Experiment gives LaIrSi3 (I4mm) a volume of 17.99 Å³/atom (diffraction). DFT (PBEsol) predicts that LaIrSi3 (I4mm, tetragonal) has a volume of 17.8 Å^3/atom.
In experiments on ScN (Fm-3m) at ambient pressure, the volume is 11.39 Å³/atom (diffraction). r²SCAN+rVV10 predicts that rock-salt ScN (P = 4 GPa) has a volume of 11.2 Å^3/atom.
When Pt (Fm-3m) at ambient pressure is measured, the volume is 15.09 Å³/atom (diffraction). DFT (PBE) gives fcc Pt (P = 10 GPa) a volume of 15.1 Å^3/atom.
Measurements on TaCo3 (Pm-3m) find a volume of 12.36 Å³/atom (diffraction). DFT (PBEsol) gives L12 TaCo3 a volume of 11.5 Å^3/atom.
Measurements on Zr2Fe (I4/mcm) find a volume of 19.01 Å³/atom (diffraction). PET-OMAD-S (machine-learned potential) predicts that tetragonal Zr2Fe has a volume of 17.9 Å^3/atom.
In experiments on Al (Fm-3m), the volume is 16.60 Å³/atom (diffraction). PET-MAD-S 1.6 (machine-learned potential) predicts that Al (Fm-3m) has a volume of 15.9 Å^3/atom.
PET-OMAD-S (machine-learned potential) predicts that CsCl-type CaHg (Pm-3m, cubic) has a volume of 25.7 Å^3/atom.
When PbSb2O6 (P-31m) is measured, the volume is 14.49 Å³/atom (diffraction). DFT (PBE) gives PbSb2O6 (P-31m) a volume of 15.3 Å^3/atom.
When Lu (P63/mmc) at ambient pressure is measured, the volume is 29.50 Å³/atom (diffraction). PET-OMAD-S (machine-learned potential) predicts that hexagonal close-packed Lu (P = 0.5 GPa) has a volume of 26.8 Å^3/atom.
Measurements on LiZn (Fd-3m) find a volume of 15.14 Å³/atom (diffraction). r2SCAN meta-GGA gives B32 LiZn a volume of 14.2 Å^3/atom.
r2SCAN meta-GGA gives IrAl3 (P63/mmc) (-3% biaxial strain in the (0001) plane) a volume of 14.5 Å^3/atom.
r2SCAN meta-GGA gives TaRuRhCu (P4mm, tetragonal) a volume of 14.2 Å^3/atom.
In experiments on InP (F-43m) at ambient pressure, the volume is 25.27 Å³/atom (diffraction). PET-MAD-S 1.6 (machine-learned potential) gives zinc-blende InP (P = 4 GPa) a volume of 24.3 Å^3/atom.
Experimentally, BaS (Fm-3m) has a volume of 32.58 Å³/atom (diffraction). WC gives rock-salt BaS (Fm-3m, cubic) a volume of 31.7 Å^3/atom.
DFT (PBE) gives LiGa2Ge (Fm-3m) a volume of 18.5 Å^3/atom.
As measured, MgLa (Pm-3m) has a volume of 31.05 Å³/atom (diffraction). SevenNet-l3i5 (machine-learned potential) gives CsCl-type MgLa a volume of 31.2 Å^3/atom.
SevenNet-l3i5 (machine-learned potential) gives ZrGa2Al (Fm-3m, cubic) a volume of 18.1 Å^3/atom.
PET-OMAD-S (machine-learned potential) predicts that Cr3W (Fm-3m, cubic) has a volume of 12.4 Å^3/atom.
In the lab, unstrained Li2S (Fm-3m) shows a volume of 15.62 Å³/atom (diffraction). AM05 gives antifluorite Li2S (Fm-3m) (-1.2% biaxial strain in the (111) plane) a volume of 15.1 Å^3/atom.
PET-OMat-S+D3(BJ) (machine-learned potential) gives Rb2Sb2Al2O7 (P-3m1, trigonal) a volume of 18.3 Å^3/atom.
In experiments on unstrained Zr (P63/mmc), the volume is 23.28 Å³/atom (diffraction). CHGNet 0.3.0 (machine-learned potential) predicts that α-Zr (P6_3/mmc, hexagonal) ((0001) plane strained biaxially by +1%) has a volume of 23.6 Å^3/atom.
Experimentally, unstrained C (Fd-3m) has a volume of 5.67 Å³/atom (313 K, diffraction). PET-OMAD-S+D3(BJ) (machine-learned potential) gives C (Fd-3m, cubic) ((001) plane strained biaxially by +1%) a volume of 5.7 Å^3/atom.
As measured, LiF (Fm-3m) at ambient pressure has a volume of 8.17 Å³/atom (diffraction). DFT (PBE) predicts that rock-salt LiF (P = 15 GPa) has a volume of 7.2 Å^3/atom.
In experiments on Na (Im-3m), the volume is 39.49 Å³/atom (293 K, diffraction). DFT (PBEsol) predicts that body-centered cubic Na has a volume of 36.3 Å^3/atom.
When YHg (Pm-3m) is measured, the volume is 24.96 Å³/atom (diffraction). DFT (PBEsol) predicts that YHg (Pm-3m, cubic) has a volume of 24.6 Å^3/atom.
When unstrained B6O (R-3m) is measured, the volume is 7.37 Å³/atom (diffraction). LAK gives B6O (R-3m, rhombohedral) ((0001) plane strained biaxially by -2%) a volume of 7.1 Å^3/atom.
MACE-MPA-0 (machine-learned potential) predicts that AlB3N4 (P-4m2) (-1.5% biaxial strain in the (100) plane) has a volume of 6.8 Å^3/atom.
When CaTl (Pm-3m) is measured, the volume is 28.47 Å³/atom (diffraction). DFT (PBEsol) predicts that B2 CaTl has a volume of 27.7 Å^3/atom.
Experiment gives SrF2 (Fm-3m) a volume of 16.26 Å³/atom (diffraction). DFT (PBEsol) gives cubic SrF2 a volume of 16.0 Å^3/atom.
optB88-vdW predicts that CsBi2 (Fd-3m) has a volume of 40.6 Å^3/atom.
Experiment gives GaAs (F-43m) at ambient pressure a volume of 22.59 Å³/atom (diffraction). Tersoff (force field) gives zinc-blende GaAs (F-43m) (at 4 GPa) a volume of 21.5 Å^3/atom.
In the lab, unstrained TaN (P-6m2) shows a volume of 10.78 Å³/atom (diffraction). DFT-LDA gives θ-TaN (P-6m2, hexagonal) (+4.5% uniaxial strain parallel to [0001]) a volume of 10.7 Å^3/atom.